{"compound": "anosovite-type Ta₃N₅", "system": "biaxially strained by +0.5% in the (100) plane", "method": "CHGNet 0.3.0 (machine-learned potential)", "average volume per atom [Å³/atom]": 13.1, "measured": "unstrained Ta3N5 (Cmcm): volume 12.82 Å³/atom (diffraction)"}
{"compound": "HfCd", "space_group": "P4/nmm", "method": "DFT-PBEsol", "average volume per atom [Å³/atom]": 20.6}